Computed values

Formula & Space group & System & Functional & Volume [Å³ per atom] & experimental value \\
\hline
HfTaSnTe6 & P3m1 & - & r²SCAN+D3(BJ) & 30.2 & - \\
HfV2C2 & R-3m & - & PBEsol & 11.4 & - \\
Mg2Sc3MnS8 & R-3m & at a pressure of 1 GPa & PBEsol & 20.3 & - \\
ZrC12 & Fm-3m & - & SevenNet-0 (machine-learned potential) & 5.6 & - \\
Zr2CdC & P63/mmc & - & PBEsol & 17.8 & - \\
NiTlS & C2/m & - & PET-OMat-S (machine-learned potential) & 22.0 & - \\
KAuCl4 & P21/c & ε_[010] = +1.6%, uniaxial & PET-OMAD-S (machine-learned potential) & 28.2 & unstrained KAuCl4 (P21/c): volume = 27.61 Å³/atom (diffraction) \\
Fe6AlGaSi4 & P6/mmm & - & PET-OMat-S (machine-learned potential) & 13.5 & - \\